Simulation summary

- ZnGeAsP (I2₁2₁2₁), (010) face: r²SCAN surface energy 0.88 J m-2
- AgZn2GaSe4 (I-42m): G0W0 from r2SCAN (with r2SCAN's spin-orbit coupling added) calculated direct QP gap minus fundamental QP gap (G_0W_0, SOC included) 0.00 eV
- CdAlBiTe (R3m): r2SCAN+rVV10 average volume per atom 33.1 Å3/atom
- Cs₂GeTe₄ (Pnma): r²SCAN ρ 4.84 g/cm^3, formation energy with respect to competing phases 8 meV/atom, E_coh 2.77 eV/atom [experiment: Cs2GeTe4 (orthorhombic): density = 5.06 g/cm³ (single crystal, X-ray density from lattice parameters)]
- CsAuTe (Pmma): r2SCAN+rVV10 G 7 GPa, Young's modulus (Y) 19 GPa
- AlB2-type manganese diboride, compare: mixture: GGA-PBEsol volume V from the PBE functional revised for solids (PBEsol) 7.41 Å3/atom, PBEsol formation enthalpy ΔH_f at 0 K -0.318 eV/atom, maximum local magnetic moment (PBEsol) 2.06 μB [experiment: volume = 7.93 Å³/atom (diffraction), formation enthalpy = -0.325 eV/atom (hexagonal, 298.15 K)]
- Zn2SnO4 (P4122): r2SCAN+rVV10 magnetic moment 0.00 Bohr magnetons per atom
- MgZrN₂ (I4₁/amd): HSE06 calculated band gap E_g 1.61 eV
- Bi4ZnO9 (P2/c): r²SCAN average volume per atom 14.4 Å3/atom
- Hf3As2 (Pnma), (100) surface: r²SCAN surface energy 1.60 J m-2
- BiNbO4 (Pnna): r²SCAN magnetic moment 0.00 Bohr magnetons per atom
- rock-salt barium polonide: DD-r2SCANH with spin-orbit coupling difference between the lowest direct and fundamental band gaps (E_dir − E_g) in DD-r2SCANH 0.54 eV
- Cu₇Ge (Fm3̄m): r²SCAN hyperbolic window width ΔE 0.00 eV, C* 3, L* 86, CIELAB red–green component 2, yellowness (b*) 3, lowest principal plasma energy 6.26 eV
- Na2GeTeO6 (P-31c): r²SCAN ρ 4.77 g/cm^3, formation energy with respect to competing phases -54 meV/atom, E_coh 4.22 eV/atom
- Rb2WO4 (C2/m): r²SCAN total (electronic + ionic) dielectric constant 6.2
- rock-salt rubidium iodide (Fm3̄m): r2SCAN+rVV10 G 6 GPa, Young's modulus (Y) 15 GPa [experiment: shear modulus = 5.03 GPa, Young's modulus = 13 GPa (polycrystal, 298 K)]